We ran r2SCANh on the aluminum rhenium oxide AlReO4 [C2/m] and found that its E_f is -2.37 eV/atom.
We ran r²SCAN on SnSiS4 [I-4] and found that its E_f is -0.59 eV/atom.
When the barium thulium copper sulfide BaTmCuS3 [P21/m] is calculated with r²SCAN, the E_f is -1.96 eV/atom.
In the lab, HfMo2 (Fd-3m) shows a formation enthalpy of -19.2 kJ/mol (powder, high-temperature direct synthesis calorimetry). We ran r²SCAN on C15 HfMo2 and found that its E_f is -0.17 eV/atom.